Calculated properties

cubic Al2Mg3Si3O12 (space group Ia-3d)
functional: r2SCAN meta-GGA
cell volume per atom: 9.3 Å³ per atom
experiment: volume 9.40 Å³/atom (diffraction)

monoclinic V3CrO9 (space group C2/c)
functional: r2SCAN meta-GGA
shear modulus μ: 31 GPa
modulus of elasticity in tension: 76 GPa

monoclinic AlGaZnLi2S5 (space group C2)
functional: HSE06 hybrid DFT
calculated min. direct gap: 4.15 eV

tetragonal GaNdSrO4 (space group I4mm)
functional: r2SCAN meta-GGA
remark: 4f moments left out
net magnetization: 0.00 μB/atom

cubic CeLiRb2F6 (space group Fm-3m)
functional: r²SCAN+U
ρ: 4.33 g/cm^3
energy relative to competing phases: 63 meV atom⁻¹

Sc2Ta3Hg2C4 (space group P63/mmc)
functional: r2SCAN meta-GGA
net magnetization: 0.00 μB/atom

triclinic Sn6RhAuBi4Y4O28 (space group P1)
functional: r²SCANh
remark: with spin-orbit coupling
energy relative to competing phases: 52 meV atom⁻¹

Zr6C5 (space group C2/m)
functional: r2SCAN meta-GGA
net magnetization: 0.00 μB/atom

tetragonal Bi2Os2Ti3 (space group I4/mmm)
functional: r2SCAN meta-GGA
ρ: 11.15 g/cm^3
energy relative to competing phases: 89 meV atom⁻¹
E_coh per atom: 5.42 eV/atom
electronic density of states at the Fermi level N(EF): 0.18 per eV per atom

theta-Al2O3
functional: r2SCAN meta-GGA
net magnetization: 0.00 μB/atom

tetragonal Ga2CdSiAs4 (space group I-4)
functional: G0W0 from r²SCAN (with r²SCAN's spin-orbit coupling added)
calculated smallest direct gap from G0W0 with spin-orbit coupling: 0.95 eV
calculated G₀W₀+SOC gap difference Eg(direct) − Eg(fundamental): 0.00 eV

wurtzite-derived Zn2SbN3 (space group Cmc21)
functional: r²SCAN+rVV10
compression modulus: 153 GPa

chalcopyrite MgSiAs2
functional: r2SCAN meta-GGA
ρ: 3.60 g/cm^3
energy relative to competing phases: -21 meV atom⁻¹
E_coh per atom: 3.45 eV/atom

orthorhombic Hf2AlScAg2Se8 (111) (space group P2221)
functional: r2SCAN meta-GGA
surface energy γ: 0.50 J/m^2

hexagonal Tl3PO4 (space group P63)
functional: a fit to the RPA's screening (on r²SCAN's bands)
range-separation parameter: 1.23 Å⁻¹

monoclinic CuBiO2 (001) (space group P21/m)
functional: HSE06, as a correction to r²SCAN+rVV10
ionization energy I from DFT-HSE06: 5.08 eV
E_vac − EC (HSE06): 3.27 eV

Ti7V2PbSnC8 (space group P3m1)
functional: r2SCAN meta-GGA
formation energy: -0.75 eV/atom

orthorhombic Cu3SrO4 (001) (space group Cmmm)
functional: r2SCAN meta-GGA
surface energy γ: 0.70 J/m^2

orthorhombic TlTe2 (space group Pnnm)
functional: r²SCAN+rVV10
ρ: 7.73 g/cm^3
E_coh per atom: 2.51 eV/atom
electronic density of states at the Fermi level N(EF): 0.322 per eV per atom

Th2CuAu3 (space group P6/mmm)
functional: r2SCAN meta-GGA
ρ: 14.03 g/cm^3
energy relative to competing phases: 5 meV atom⁻¹
E_coh per atom: 4.99 eV/atom
electronic density of states at the Fermi level N(EF): 0.49 per eV per atom

cubic VLi6O5Cl (110) (space group F-43m)
functional: r2SCAN meta-GGA
surface energy γ: 0.61 J/m^2

monoclinic Zn2BeSi3As6 (112) (space group C2)
functional: r2SCAN meta-GGA
surface energy γ: 0.84 J/m^2

trigonal Ta10Ge6Si (11-20) (space group P-31m)
functional: r2SCAN meta-GGA
surface energy γ: 1.90 J/m^2

3R-NbS2 (space group R3m)
functional: vdW-DF3-opt2
cell volume per atom: 19.1 Å³ per atom

triclinic Sr4Be4P4O19H3F (space group P1)
functional: HSE06 hybrid DFT
cell volume per atom: 11.3 Å³ per atom

monoclinic Ta2Ca2C3 (31-1) (space group C2/m)
functional: r2SCAN meta-GGA
surface energy γ: 1.00 J/m^2

monoclinic WV3O10 (space group Pm)
functional: r2SCAN meta-GGA
cell volume per atom: 12.5 Å³ per atom

monoclinic TiMgCu2Sr2S6 (space group P21/c)
functional: r²SCAN+rVV10
net magnetization: 0.00 μB/atom

orthorhombic BiLi2Cs (space group Pmmn)
functional: r²SCAN+rVV10
formation energy: -0.62 eV/atom

rhombohedral ZrHfN2Cl2 (space group R3m), substitutional C impurity at the N site (C(N))
functional: the study of a defect (r²SCAN+rVV10, against HSE06's band edges)
ΔEf of the defect at midgap under optimal growth conditions for its formation: 2.06 eV

tetragonal TaAlO4 (space group I41/a)
functional: HSE06 hybrid DFT
calculated min. direct gap: 5.33 eV
calculated band gap in the presence of spin-orbit coupling: 5.28 eV

Ca2HfTiO6 (space group P21/c)
functional: r2SCAN meta-GGA
ρ: 5.60 g/cm^3
energy relative to competing phases: 15 meV atom⁻¹